Simulation summary

| Formula | Space group | lab value | Method | Result |
|---|---|---|---|---|
| orthorhombic ordered RbAgCd$_{0.5}$Hg$_{0.5}$Se$_{2}$ | C222, No. 21 | - | HSE06 | shear modulus (VRH average) 10.06 GPa; Young's modulus E in the Hill approximation 26.48 GPa; mixing enthalpy with respect to I$\bar{4}$m2 RbAgHgSe$_{2}$ and I$\bar{4}$m2 RbAgCdSe$_{2}$ 0.725 meV per atom; Poisson's ratio ν$_{H}$ in the Hill approximation 0.315; speed of sound (longitudinal, polycrystalline) 2.502 km/s; aggregate shear-wave velocity V$_{S}$ 1.299 km/s |
| B1 InN | - | InN (P63mc): band gap = 0.7 eV (photoluminescence) | GW (G0W0 from r2SCAN) | calculated largest spacing between adjacent energy levels near the Fermi level 0.551 eV; calculated highest occupied to lowest unoccupied eigenvalue gap 0.551 eV |